Computed values

At the HSE06 level, BiCdO2I (Cmcm) shows a calculated electronic band gap of 2.45 eV. In experiments on BiCdO2I (alloy, I4/mmm), the band gap is 2.52 eV (nanostructure, optical absorption edge).
According to HSE06, Cs2TlTaS4 (Aem2, no. 39) has a calculated electronic band gap of 3.51 eV.
At the r2SCAN level, LiV2CrH6 (C2/m) shows a calculated electronic band gap of 0.00 eV.
At the r2SCAN level, CuMn2S3 (Cc, no. 9) shows a calculated electronic band gap of 0.00 eV.
At the HSE06+D3 level, LiBiS2 (R-3m, no. 166) shows a calculated electronic band gap of 1.88 eV.
According to DD-r2SCANH with spin-orbit coupling, NaBaPdH3 (P63/mmc, no. 194) has a calculated electronic band gap of 2.88 eV.
According to r2SCAN+D4, HP2O2F3 (P-1, no. 2) has a calculated electronic band gap of 5.77 eV.
At the r2SCAN level, FeAl3O6 (Pm) shows a calculated electronic band gap of 1.84 eV.
At the PBE level, YIr2BeB (Fdd2, no. 43) shows a calculated electronic band gap of 0.00 eV.
At the HSE06 level, Tl6ThI10 (P-1, no. 2) shows a calculated electronic band gap of 3.06 eV.
According to DD-r2SCANH with spin-orbit coupling, BaSiB2O6 (P1, no. 1) has a calculated electronic band gap of 9.52 eV.
At the rev-vdW-DF2 level, Mo3SeCl7 (P3m1) shows a calculated electronic band gap of 0.49 eV.
At the DD-r2SCANH with spin-orbit coupling level, Tl6SCl4 (P4/mnc) shows a calculated electronic band gap of 2.33 eV.
At the HSE06 level, K3Li2Be6F17 (R3, no. 146) shows a calculated electronic band gap of 8.24 eV.
At the HSE06 level, LaYSi2Te6 (R3, no. 146) shows a calculated electronic band gap of 1.63 eV.
According to HSE06, Na3SeS2 (P-62m, no. 189) has a calculated electronic band gap of 1.16 eV.
At the r2SCAN level, Ni3InC (Pm-3m) (no spin) shows a calculated electronic band gap of 0.00 eV.
According to HSE06, Rb2TcI6 (Fm-3m, no. 225) has a calculated electronic band gap of 1.68 eV.
According to r2SCAN+U, LiVF5 (C2/c, no. 15) has a calculated electronic band gap of 1.33 eV.
At the r2SCAN+rVV10 level, Tl5S2Br (P3m1, no. 156) shows a calculated electronic band gap of 0.00 eV.
At the r2SCAN level, Ti2SiP (P21/m, no. 11) shows a calculated electronic band gap of 0.00 eV.
At the HSE06 level, NaLaCdF6 (P3, no. 143) shows a calculated electronic band gap of 7.22 eV.
At the r2SCANh level, Cs2PbPdCl6 (Fm-3m, no. 225) shows a calculated electronic band gap of 1.57 eV.
At the DD-RSH-CAM with spin-orbit coupling level, Tl4BrCl3 (Im-3m, no. 229) shows a calculated electronic band gap of 2.54 eV.